r2SCAN meta-GGA gives ScAlN2 (P4/mmm) (+2% biaxial strain in the (110) plane) a calculated bandgap of 1.18 eV. DFT (PBE) predicts that ZnSiSe3 (R3c) has a calculated bandgap of 0.00 eV. DFT (PBEsol) predicts that InGaPAs (R3m) (+2.4% biaxial strain in the (0001) plane) (remark: doubtful: the gap is so narrow that the bands may be crossed or inverted) has a calculated bandgap of 0.08 eV. DFT (PBEsol) predicts that BaTiSi3O9 (P-6c2) has a calculated bandgap of 3.28 eV. HSE06 hybrid DFT predicts that SnSiO4 (R-3m) has a calculated bandgap of 3.35 eV. GFN1-xTB (tight binding) gives NbWS2Se2 (Pm) (+0.75% uniaxial strain along [010]) a calculated bandgap of 0.00 eV. DFT (PBEsol) gives Ru3Rh2 (C2/m) a calculated bandgap of 0.00 eV. HSE06@PBE predicts that InGaSe2 (I222) (+1% biaxial strain in the (001) plane) has a calculated bandgap of 0.59 eV. DFT (PBEsol) predicts that BaPb2Zr3O9 (Amm2) has a calculated bandgap of 3.19 eV. GW (G₀W₀@PBEsol) gives GaN (at 4 GPa) a calculated bandgap of 3.33 eV. Experiment gives GaN (P63mc) at ambient pressure a band gap of 3.5 eV (bulk). GFN1-xTB (tight binding) predicts that zinc-blende SiGe (F-43m) has a calculated bandgap of 0.34 eV. Experimentally, Si0.5Ge0.5 (alloy, amorphous) has an optical gap of 1.45 eV (film, hydrogenated a-Si,Ge:H, about 50 at.% Ge, glow discharge, Tauc plot). HSE06 hybrid DFT predicts that Mo3S4Se2 (P-3m1) has a calculated bandgap of 0.00 eV. DFT-LDA predicts that rhombohedral AlF3 has a calculated bandgap of 7.66 eV. As measured, it has a band gap of 11.0 eV (approximate value). WC predicts that GaAlSb2 (P3m1) has a calculated bandgap of 0.00 eV. HSE06@PBE predicts that MgZnW2O8 (P2) has a calculated bandgap of 4.96 eV. AM05 gives Y2GaN3 (P3m1) a calculated bandgap of 1.05 eV. GW (G₀W₀@PBEsol) gives wurtzite BeS (P63mc) a calculated bandgap of 4.97 eV. When BeS (F-43m) is measured, the band gap is 5.5 eV. GW (G₀W₀@PBE) predicts that HfSnS4 (P-3m1) has a calculated bandgap of 1.82 eV. DFT (PBEsol) gives W3RuN4 (P3m1) a calculated bandgap of 0.00 eV. PBE+D3 predicts that Cd6S2Se3Te (P31m) (-1.2% uniaxial strain along [0001]) has a calculated bandgap of 0.84 eV. DFT-LDA gives Ca5Si3 (I4/mcm) a calculated bandgap of 0.00 eV. rSCAN predicts that PdAuSn8 (C222) (+0.8% biaxial strain in the (010) plane) has a calculated bandgap of 0.00 eV. HSE06@PBE predicts that InPS4 (I-4) has a calculated bandgap of 3.42 eV. In experiments on it, the band gap is 3.44 eV. PBE+D3(BJ) predicts that SnSi2GeSe8 (P2) has a calculated bandgap of 1.25 eV.